Computed values

HSE06 run on Ce2CaPN5 in No. 140 finished: calculated E_g (direct) = 1.63 eV, calculated E_g (with SOC) = 1.42 eV
HSE06 run on Ca4Sb2Te in No. 122 finished: calculated E_g (direct) = 2.10 eV
HSE06 run on TiRb2TeO6 in No. 146 finished: calculated E_g (direct) = 3.91 eV
HSE06 run on NiRb2O2 in No. 139 finished: calculated E_g (direct) = 4.07 eV, calculated E_g (with SOC) = 4.05 eV
HSE06 run on Ca5Si2N6 in No. 15 finished: calculated E_g (direct) = 3.60 eV
HSE06 run on SnZnAg2Te2Se2 in No. 5 finished: calculated E_g (direct) = 0.55 eV, calculated E_g (with SOC) = 0.40 eV
HSE06 run on Ag24OS7F8 in No. 146 finished: calculated E_g (direct) = 1.21 eV
HSE06 run on RbLuO2 in R-3m finished: calculated E_g (direct) = 5.16 eV
r²SCAN run on Ac3TlO6 in No. 36 finished: calculated E_g (direct) = 2.09 eV
HSE06 run on AlBa3As3 in No. 64 finished: calculated E_g (direct) = 1.30 eV
HSE06 run on Mg4Sb2O9 in No. 2 finished: calculated E_g (direct) = 4.31 eV, calculated E_g (with SOC) = 4.21 eV
HSE06 run on LaPO4 in P21/c finished: calculated E_g (direct) = 7.68 eV [experiment: band gap = 8.7 eV]
r²SCAN run on BeAg2SiS4 in No. 82 finished: calculated E_g (direct) = 2.85 eV
HSE06 run on KGaSb4 in Pnma finished: calculated E_g (direct) = 0.76 eV, calculated E_g (with SOC) = 0.67 eV
HSE06 run on W2Hg3O9 in No. 11 finished: calculated E_g (direct) = 3.52 eV, theoretical density = 6.29 g/cm3, signed distance to the hull of all other phases (positive above) = 40 meV/atom
r²SCANh run on α-NaFeO2-type HfSrN2 finished: calculated E_g (direct) = 1.83 eV, calculated E_g (with SOC) = 1.15 eV, theoretical density = 8.59 g/cm3, signed distance to the hull of all other phases (positive above) = 14 meV/atom
HSE06 run on alpha-zinc diphosphide finished: calculated E_g (direct) = 2.30 eV, theoretical density = 3.53 g/cm3, signed distance to the hull of all other phases (positive above) = -116 meV/atom [experiment: smallest direct gap = 2.46 eV (optical spectra), density = 3.51 g/cm³ (tetragonal)]
HSE06 run on ZnSr2TeO6 in No. 14 finished: calculated E_g (direct) = 3.50 eV [experiment: ZnSr2TeO6 (C2/m): band gap = 4.14 eV (powder, 298 K, diffuse reflectance)]
HSE06 run on SnCd2GeP4 in No. 82 finished: calculated E_g (direct) = 1.40 eV, calculated E_g (with SOC) = 1.39 eV
HSE06 run on SrCuZn(PO4)2 in P-1 finished: calculated E_g (direct) = 4.27 eV
r²SCAN0 run on silica in No. 221 finished: calculated E_g (direct) = 8.59 eV, theoretical density = 1.43 g/cm3, signed distance to the hull of all other phases (positive above) = 22 meV/atom [experiment: SiO2 (P42/mnm): optical gap = 8.75 eV (single crystal, 290 K, optical absorption threshold); SiO2 (amorphous, fused quartz fiber): density = 2.2 g/cm³]
HSE06 run on TiSrGeO5 in No. 14 finished: calculated E_g (direct) = 4.72 eV
HSE06 run on lead(II) arsenate in No. 14 finished: calculated E_g (direct) = 4.74 eV
HSE06 run on Al4SiC4 in No. 62 finished: calculated E_g (direct) = 2.06 eV [experiment: Al4SiC4 (hexagonal wurtzite-type Al4SiC4, P63mc): smallest direct gap = 3.2 eV (phase modulated spectroscopic ellipsometry)]